First-principles data

W3V [Fm-3m, no. 225] by DFT-PBEsol -> longitudinal wave speed cL in a polycrystal 5.298 km s⁻¹, polycrystalline transverse sound velocity 2.778 km s⁻¹, θD^el 374.9 K
zincblende zinc(II) sulfide, +0.8% (001) biaxial strain by DFT-PBEsol -> longitudinal wave speed cL in a polycrystal 5.433 km s⁻¹, polycrystalline transverse sound velocity 2.868 km s⁻¹, θD^el 356.0 K [lab value: unstrained ZnS (F-43m): transverse speed of sound 2.776 km/s (295 K, Voigt-Reuss-Hill average of measured elastic constants); unstrained ZnS (sphalerite, F-43m): longitudinal speed of sound 5.38 km/s (isotropic polycrystal average); unstrained ZnS (zinc blende, F-43m): Debye temperature 350 K (from elastic constants)]
PdIr3 [Pm-3m, no. 221] by DFT-PBEsol -> longitudinal wave speed cL in a polycrystal 5.261 km s⁻¹, polycrystalline transverse sound velocity 2.837 km s⁻¹, θD^el 389.7 K
2H-SiGe, -0.8% (0001) biaxial strain by DFT-PBEsol -> longitudinal wave speed cL in a polycrystal 6.389 km s⁻¹, polycrystalline transverse sound velocity 3.801 km s⁻¹, θD^el 454.9 K
α-MgH2 [P42/mnm], +2.25% shear strain between [001] and [100] by DFT-PBEsol -> longitudinal wave speed cL in a polycrystal 8.085 km s⁻¹, polycrystalline transverse sound velocity 4.730 km s⁻¹, θD^el 724.3 K
bcc elemental tantalum by PET-OMat-S (machine-learned potential) -> longitudinal wave speed cL in a polycrystal 3.764 km s⁻¹, polycrystalline transverse sound velocity 1.446 km s⁻¹, θD^el 185.4 K [lab value: longitudinal speed of sound 4.16 km/s (300 K, Hill average of single-crystal elastic constants), transverse speed of sound 2090 m/s, or 2.09 km/s (isotropic, derived from tabulated elastic moduli), Debye temperature 245 K (representative value)]
Ir3Zr [Pm-3m, no. 221], cell parameters taken from TiIr3 by PET-OMAD-S (machine-learned potential) -> longitudinal wave speed cL in a polycrystal 5.759 km s⁻¹, polycrystalline transverse sound velocity 3.185 km s⁻¹, θD^el 437.7 K
rock-salt LaAs [Fm-3m] by DFT (LDA) -> longitudinal wave speed cL in a polycrystal 4.681 km s⁻¹, polycrystalline transverse sound velocity 2.708 km s⁻¹, θD^el 294.6 K
GaAl3As4 [P-43m, no. 215] by PET-OMAD-S (machine-learned potential) -> longitudinal wave speed cL in a polycrystal 5.311 km s⁻¹, polycrystalline transverse sound velocity 3.000 km s⁻¹, θD^el 350.0 K
BN [F-43m] by DFT-PBEsol -> longitudinal wave speed cL in a polycrystal 16.04 km s⁻¹, polycrystalline transverse sound velocity 10.52 km s⁻¹, θD^el 1902 K [lab value: longitudinal speed of sound 16.42 km/s (zincblende, orientational average, from measured elastic moduli), transverse speed of sound 11200 m/s (zinc blende, orientational average, inelastic X-ray scattering), Debye temperature 1730 K (cubic, zinc blende)]
rhenium (Re) [Fm-3m, no. 225] by SevenNet-l3i5 (machine-learned potential) -> longitudinal wave speed cL in a polycrystal 4.931 km s⁻¹, polycrystalline transverse sound velocity 2.176 km s⁻¹, θD^el 295.8 K [lab value: Re (P63/mmc): longitudinal speed of sound 5.33 km/s (ultrasonic); Re (hcp, P63/mmc): transverse speed of sound 2930 m/s, Debye temperature 430 K]
cubic dilithium sulfide, -1.5% (110) biaxial strain by DFT-PBEsol -> longitudinal wave speed cL in a polycrystal 7.328 km s⁻¹, polycrystalline transverse sound velocity 4.493 km s⁻¹, θD^el 602.9 K
C15 LaRh2 [Fd-3m] by DFT-r2SCAN -> longitudinal wave speed cL in a polycrystal 4.540 km s⁻¹, polycrystalline transverse sound velocity 2.178 km s⁻¹, θD^el 274.9 K
Ga3AlP4 [P-43m, no. 215] by DFT-PBEsol -> longitudinal wave speed cL in a polycrystal 6.437 km s⁻¹, polycrystalline transverse sound velocity 3.712 km s⁻¹, θD^el 450.6 K
Li2CN2 [I4/mmm], +1% uniaxial strain along [001] by DFT-PBEsol -> longitudinal wave speed cL in a polycrystal 6.907 km s⁻¹, polycrystalline transverse sound velocity 3.302 km s⁻¹, θD^el 487.7 K
TaNb2 [Fd-3m] by PET-MAD-S 1.6 (machine-learned potential) -> longitudinal wave speed cL in a polycrystal 4.438 km s⁻¹, polycrystalline transverse sound velocity 1.897 km s⁻¹, θD^el 241.9 K
2H-carborundum [P63mc, no. 186], +1.5% (10-10) biaxial strain by DFT-PBEsol -> longitudinal wave speed cL in a polycrystal 11.87 km s⁻¹, polycrystalline transverse sound velocity 7.580 km s⁻¹, θD^el 1129 K [lab value: unstrained SiC (phase not stated): longitudinal speed of sound 12 km/s (ceramic, 298 K, hot-pressed), transverse speed of sound 7.27 km/s (approximate), Debye temperature 1200 K (298 K)]
ZnLa [Pm-3m], on the lattice of MgLa by MACE-MPA-0 (machine-learned potential) -> longitudinal wave speed cL in a polycrystal 3.152 km s⁻¹, polycrystalline transverse sound velocity 1.810 km s⁻¹, θD^el 190.2 K
BaH2 [Fm-3m] by PET-OMAD-S (machine-learned potential) -> longitudinal wave speed cL in a polycrystal 3.868 km s⁻¹, polycrystalline transverse sound velocity 2.256 km s⁻¹, θD^el 273.4 K
Rh6TiTa [Fm-3m, no. 225] by DFT (LDA) -> longitudinal wave speed cL in a polycrystal 6.339 km s⁻¹, polycrystalline transverse sound velocity 3.603 km s⁻¹, θD^el 498.0 K
half-Heusler RhTiSb [F-43m, no. 216] by PET-OMAD-S (machine-learned potential) -> longitudinal wave speed cL in a polycrystal 5.019 km s⁻¹, polycrystalline transverse sound velocity 2.529 km s⁻¹, θD^el 318.6 K
B2 rhodium aluminide [Pm-3m, no. 221], external pressure of 3 GPa by PET-OMAD-S (machine-learned potential) -> longitudinal wave speed cL in a polycrystal 6.410 km s⁻¹, polycrystalline transverse sound velocity 3.539 km s⁻¹, θD^el 500.7 K
Ca2SeS [P4/mmm, no. 123] by DFT (LDA) -> longitudinal wave speed cL in a polycrystal 5.816 km s⁻¹, polycrystalline transverse sound velocity 3.452 km s⁻¹, θD^el 400.6 K
perovskite-type Rh3LaB by PET-OMAD-S (machine-learned potential) -> longitudinal wave speed cL in a polycrystal 4.906 km s⁻¹, polycrystalline transverse sound velocity 2.424 km s⁻¹, θD^el 326.9 K
rocksalt calcium monoselenide, +3% uniaxial strain parallel to [001] by DFT-PBEsol -> longitudinal wave speed cL in a polycrystal 4.890 km s⁻¹, polycrystalline transverse sound velocity 2.941 km s⁻¹, θD^el 328.0 K
B2 GaCo by MACE-MPA-0 (machine-learned potential) -> longitudinal wave speed cL in a polycrystal 5.598 km s⁻¹, polycrystalline transverse sound velocity 2.925 km s⁻¹, θD^el 426.0 K
GaIn3P4 [P-43m, no. 215] by DFT-PBEsol -> longitudinal wave speed cL in a polycrystal 5.051 km s⁻¹, polycrystalline transverse sound velocity 2.788 km s⁻¹, θD^el 320.8 K
TiZr2B6 [R-3m, no. 166] by DFT-PBEsol -> longitudinal wave speed cL in a polycrystal 10.08 km s⁻¹, polycrystalline transverse sound velocity 6.550 km s⁻¹, θD^el 1007 K
B2AsSb [P-4m2, no. 115], +1% (100) biaxial strain by DFT-PBEsol -> longitudinal wave speed cL in a polycrystal 6.571 km s⁻¹, polycrystalline transverse sound velocity 4.199 km s⁻¹, θD^el 545.8 K
L12 Pd3Sn [Pm-3m] by DFT-PBEsol -> longitudinal wave speed cL in a polycrystal 4.822 km s⁻¹, polycrystalline transverse sound velocity 2.415 km s⁻¹, θD^el 322.1 K
antifluorite dipotassium telluride, +2% (001) biaxial strain by DFT-PBEsol -> longitudinal wave speed cL in a polycrystal 2.950 km s⁻¹, polycrystalline transverse sound velocity 1.644 km s⁻¹, θD^el 153.2 K
B2 RuSc by PET-OMAD-S (machine-learned potential) -> longitudinal wave speed cL in a polycrystal 5.190 km s⁻¹, polycrystalline transverse sound velocity 2.525 km s⁻¹, θD^el 336.3 K